Cu₂O (No. 74), +1% (010) biaxial strain | DFT-PBEsol | volume 12.7 Å3/atom; vs experiment: unstrained Cu2O (Pn-3m): volume 12.96 Å³/atom (diffraction)
GaNiTa (No. 189) | SevenNet-l3i5 (machine-learned potential) (remark: doubtful: it relaxed to a cell whose proportions differ from the given one's by over 8%) | bulk elastic modulus 187 GPa
GaSiP (R3m) | OFR2 | hole conductivity effective mass (directional harmonic mean) 0.273 m0
Al₃Ga₂InP₆ (No. 146) | DFT-PBEsol | calculated bandgap energy 1.44 eV
NpBr₃ (No. 176), +2.4% (0001) biaxial strain | DFT-HSE06 | calculated bandgap energy 3.31 eV
C₈O₄Te₂ (No. 58), +2% (001) biaxial strain | HSE06+D3 | unit cell dimension a 4.503 Å | b 9.042 Å | lattice constant c 12.04 Å | volumetric mass density 2.814 g/cm3 | avg. NN distance rNN 1.378 Å | shortest C–neighbor distance in the first coordination shell 1.205 Å
InTi₂Ge (No. 123) | AM05 | electronic density of states near the Fermi level (within about 0.2 eV) 0.538 states/eV per atom | mean magnitude of the group velocity on the Fermi surface 3.769 10⁵ m/s
LuAgMo2O8 (P-3m1), at 20 GPa | PET-OMat-S (machine-learned potential) | volume 13.4 Å3/atom